{"formula": "LaErIr2Al", "sg": "C2", "xc": "DFT (PBEsol)", "net magnetic moment μ [μ_B/atom]": 0.52}
{"formula": "Li2BeSiTe4", "sg": "I-4", "case": "at 2 GPa", "xc": "DFT (PBEsol)", "minimum optical phonon frequency ω_min at the Γ point (imaginary modes negative) [cm-1]": 43.58, "direction-averaged optical dielectric constant": 7.406, "mean long-wavelength refractive index": 2.721, "birefringence n_∥ − n_⊥ relative to the optic axis": 0.063}
{"formula": "Ta6Mn4CoPd", "sg": "I4/mmm", "xc": "DFT (r2SCAN)", "remark": "without LO-TO splitting", "highest phonon wavenumber at q = 0 (without LO–TO splitting) [cm-1]": 293}
{"formula": "Rh2CuAl3", "sg": "P4/mmm", "xc": "r2SCAN+SOC", "cell volume per atom [Å3/atom]": 13.1}
{"formula": "SrCu4Sb2", "sg": "R-3m", "xc": "DFT-LDA", "remark": "without LO-TO splitting", "highest phonon wavenumber at q = 0 (without LO–TO splitting) [cm-1]": 210}
{"formula": "Fe2O3", "sg": "R-3c", "xc": "DFT (PBEsol)", "remark": "without LO-TO splitting", "highest phonon wavenumber at q = 0 (without LO–TO splitting) [cm-1]": 630, "experiment": "highest zone-centre phonon 610 cm⁻¹ (corundum-type alpha, powder, Raman spectroscopy)"}
{"formula": "HfSnO4", "sg": "Cmmm", "xc": "DFT (r2SCAN)", "cell volume per atom [Å3/atom]": 12.3}
{"formula": "CuGaAl", "sg": "P4/nmm", "xc": "PET-MAD-S 1.6 (machine-learned potential)", "bulk modulus B_0 [GPa]": 94}
{"formula": "iron monoaluminide", "sg": "Imma", "xc": "DFT (PBEsol)", "N(E) within ~0.2 eV of E_F [states/eV per atom]": 0.832, "mean Fermi speed [10⁵ m/s]": 2.826, "spin polarisation near the Fermi level [%]": -33.33, "largest single-site spin moment (m_max) [μB]": 1.768, "experiment": "FeAl (Pm-3m): ordered moment 0 μB (for Fe)"}
{"formula": "NiPtTe10", "sg": "C2/m", "xc": "DFT-LDA", "cell volume per atom [Å3/atom]": 27.0}
{"formula": "Y3SbTe2", "sg": "Immm", "xc": "DFT (PBEsol)", "E_form [eV atom⁻¹]": -1.36}
{"formula": "LaYCu2O4", "sg": "P-3m1", "xc": "SevenNet-0 (machine-learned potential)", "cell volume per atom [Å3/atom]": 17.1}
{"formula": "HgZn4SSe4", "sg": "R3m", "xc": "DFT (PBEsol)", "bulk modulus B_0 [GPa]": 63}
{"formula": "Pb2AlTaO6", "sg": "Fm-3m", "case": "-3% biaxial strain in the (001) plane", "xc": "DFT (PBEsol)", "cell volume per atom [Å3/atom]": 11.6}
{"formula": "vacancy-ordered double perovskite cesium tin(IV) bromide", "xc": "DFT (r2SCAN)", "remark": "without LO-TO splitting", "highest phonon wavenumber at q = 0 (without LO–TO splitting) [cm-1]": 207, "experiment": "highest zone-centre phonon 222 cm⁻¹ (298 K, nu3 (t1u) mode)"}
{"formula": "MgSe", "sg": "P42/mnm", "case": "-0.8% biaxial strain in the (100) plane", "xc": "hybrid DFT (HSE06)", "theoretical E_g (direct) [eV]": 3.669, "experiment": "unstrained MgSe (zinc blende, F-43m): band gap 4.05 eV (300 K)"}
{"formula": "GaAsSiS", "sg": "P3m1", "xc": "rev-vdW-DF2", "theoretical E_g (direct) [eV]": 1.018}
{"formula": "ordered Ta0.5Nb0.5N", "sg": "P-62m", "xc": "PBEsol+DMFT", "max. long-lived d moment (PM state) [μB]": 0.000, "largest equal-time local magnetic moment of any d shell [μB]": 1.566, "effective mass enhancement": 1.037}
{"formula": "Rb2NaRhI4Br2", "sg": "C2/m", "xc": "DFT (r2SCAN)", "calculated density [g/cm3]": 4.161, "average nearest-neighbor distance ⟨d_NN⟩ [Å]": 2.816, "unit-cell edge length a [Å]": 13.43, "lattice parameter b [Å]": 7.926, "lattice parameter c [Å]": 7.311, "angle β between the conventional lattice vectors a and c [degrees]": 98.66}
{"formula": "La2NiPd3As4", "sg": "C222", "xc": "DFT (r2SCAN)", "theoretical band gap [eV]": 0.00}
{"formula": "barium molybdate", "sg": "P2_1/m", "xc": "DFT (PBEsol)", "bulk modulus B_0 [GPa]": 40, "experiment": "BaMoO4 (scheelite, I41/a): bulk modulus 56 GPa (high-pressure synchrotron powder X-ray diffraction)"}
{"formula": "KSrHgBi", "sg": "F-43m", "xc": "PET-MAD-S 1.6 (machine-learned potential)", "remark": "without LO-TO splitting", "highest phonon wavenumber at q = 0 (without LO–TO splitting) [cm-1]": 128}
{"formula": "PNO", "sg": "I212121", "xc": "vdW-DF2", "cell volume per atom [Å3/atom]": 12.9}
{"formula": "Cs2LiInF6", "sg": "P-3m1", "case": "+0.75% shear strain between [11-20] and [0001]", "xc": "hybrid DFT (HSE06)", "remark": "without LO-TO splitting", "highest phonon wavenumber at q = 0 (without LO–TO splitting) [cm-1]": 500}